Computed values

Within r2SCAN+U, LiMn5O6 [C2/m] is found to have a theoretical electronic band gap of 0.00 eV.

Within DFT (PBE), W3B2P2 [Cmmm] (no spin) is found to have a theoretical electronic band gap of 0.00 eV.

chalcopyrite AgInS2 was studied in r2SCAN+rVV10, where its theoretical electronic band gap equals 0.78 eV. When it is measured, the band gap is 1.9 eV (chalcopyrite, 298 K, low-temperature form).

Within hybrid DFT (HSE06), UNCl [R-3m] is found to have a theoretical electronic band gap of 1.29 eV.

Within DFT (PBE), Pr4SbO4I [Cmmm] (remark: 4f levels left out) is found to have a theoretical electronic band gap of 1.28 eV.

Within GW (G₀W₀@r2SCAN), baddeleyite-type NbON is found to have a theoretical electronic band gap of 2.48 eV. In the lab, NbON (P21/c) shows an optical gap of 2.1 eV (at an unstated temperature, on a film).

Within hybrid DFT (HSE06), CsYCdSe3 [Cmcm] is found to have a theoretical electronic band gap of 3.14 eV. When it is measured, the optical gap is 2.54 eV (for light along the 11.1 Å axis, at an unstated temperature, by optical absorption, on a single crystal).

Within DFT (r2SCAN), TiMn3Pt4 [Pm-3m] is found to have a theoretical electronic band gap of 0.00 eV.

Bi2Zr5S13 [R-3m] was studied in hybrid DFT (HSE06), where its theoretical electronic band gap equals 1.01 eV.

Within HSEsol, Rb2MgI4 [I4/mmm] is found to have a theoretical electronic band gap of 3.59 eV.

Within HSEsol, NaBeAs [P4/nmm] is found to have a theoretical electronic band gap of 1.93 eV.

Within hybrid DFT (HSE06), Ba2SbCl [Pnma] is found to have a theoretical electronic band gap of 1.16 eV.

MnBeB [P-62m] was studied in DFT (PBE), where its theoretical electronic band gap equals 0.00 eV.

AgPbAuS2 [C2/c] was studied in hybrid DFT (HSE06), where its theoretical electronic band gap equals 1.32 eV.

CsLaCuTe3 [Cmcm] was studied in r2SCAN+rVV10, where its theoretical electronic band gap equals 0.00 eV.

Within DFT (PBE), Hf2Fe2SbTe [P-4m2] is found to have a theoretical electronic band gap of 0.00 eV.

RbHgOBr [Pmma] was studied in DFT (PBE), where its theoretical electronic band gap equals 2.37 eV.

Within DFT (r2SCAN), Na2AgBiO4 [P2/m] is found to have a theoretical electronic band gap of 0.38 eV.

CeMgF6 [Fm-3m] was studied in hybrid DFT (HSE06), where its theoretical electronic band gap equals 5.29 eV.

Within hybrid DFT (HSE06), Cs2TeO3 [P321] is found to have a theoretical electronic band gap of 4.76 eV.

B3CN3 [R3m] was studied in hybrid DFT (HSE06), where its theoretical electronic band gap equals 5.23 eV.

MnFeCoAs [I41/amd] was studied in DFT (r2SCAN), where its theoretical electronic band gap equals 0.00 eV.

CdZnS2 [I-42d] was studied in DD-RSH-CAM with spin-orbit coupling, where its theoretical electronic band gap equals 3.20 eV.

Bi2Te3 [C2/m] was studied in hybrid DFT (HSE06), where its theoretical electronic band gap equals 0.53 eV. In the lab, Bi2Te3 (Sb2Te3 type) shows a band gap of 0.13 eV (single crystal, 290 K, indirect, nearly intrinsic crystal, optical transmission).

Within hybrid DFT (HSE06), K9(CN2)4(N3) [P1] is found to have a theoretical electronic band gap of 4.19 eV.

Within DFT (r2SCAN), AgAsF6 [R-3m] is found to have a theoretical electronic band gap of 3.18 eV.

Cs2O [Pnnm] was studied in hybrid DFT (HSE06), where its theoretical electronic band gap equals 2.37 eV. Experimentally, Cs2O (R-3m) has a band gap of 2.0 eV.

vacancy-ordered double perovskite K2TiCl6 [Fm-3m] was studied in r2SCAN+rVV10, where its theoretical electronic band gap equals 2.35 eV.

CsRbO [F-43m] was studied in hybrid DFT (HSE06), where its theoretical electronic band gap equals 2.73 eV.

LuNiSi2 [Cmcm] was studied in DFT (PBE), where its theoretical electronic band gap equals 0.00 eV.

Within hybrid DFT (HSE06), pyrite PtP2 is found to have a theoretical electronic band gap of 1.74 eV.

Within r2SCANh, Sr3V2O8 [R-3m] is found to have a theoretical electronic band gap of 5.07 eV. As measured, it has a band gap of 3.45 eV (powder, 295 K, UV-visible diffuse reflectance).